MoNb3S8 (R3m) by rVV10 -> heat of formation -1.11 eV/atom
In2TlCsI4 (P2/m) by PBEsol -> heat of formation -0.86 eV/atom
Sc4CNO2 (I4/mmm) by r2SCAN+rVV10 (remark: doubtful: it includes the strain energy of another functional's geometry) -> heat of formation -2.55 eV/atom
ZnMg2C3N6 (C2/m) by r²SCAN -> heat of formation -0.56 eV/atom
MgEu3Se2Te2 (R3m) by PET-OMat-S (machine-learned potential) -> heat of formation -1.63 eV/atom
ZrAl3 (P4/mmm) by HSE06 (remark: doubtful: it includes the strain energy of another functional's geometry) -> heat of formation -0.15 eV/atom; vs experiment: ZrAl3 (I4/mmm): formation enthalpy = -196 kJ/mol (Knudsen effusion)
Ru2GeSb (Pmc2_1) by TPSS (remark: doubtful: it includes the strain energy of another functional's geometry) -> heat of formation -0.16 eV/atom
ordered Al1.5Ga0.5SbBi (Fmm2) by MACE-MPA-0 (machine-learned potential) -> heat of formation -0.05 eV/atom
K5NCl2 (R-3m) by vdW-DF3-opt2 -> heat of formation -0.87 eV/atom
GaSrSb (P3m1) by revTPSS -> heat of formation -0.65 eV/atom
AgLa2Mg (Fm-3m) by OFR2 -> heat of formation -0.12 eV/atom
Al2Pt2LaB (P4/mmm) by MS-PBEl -> heat of formation -0.73 eV/atom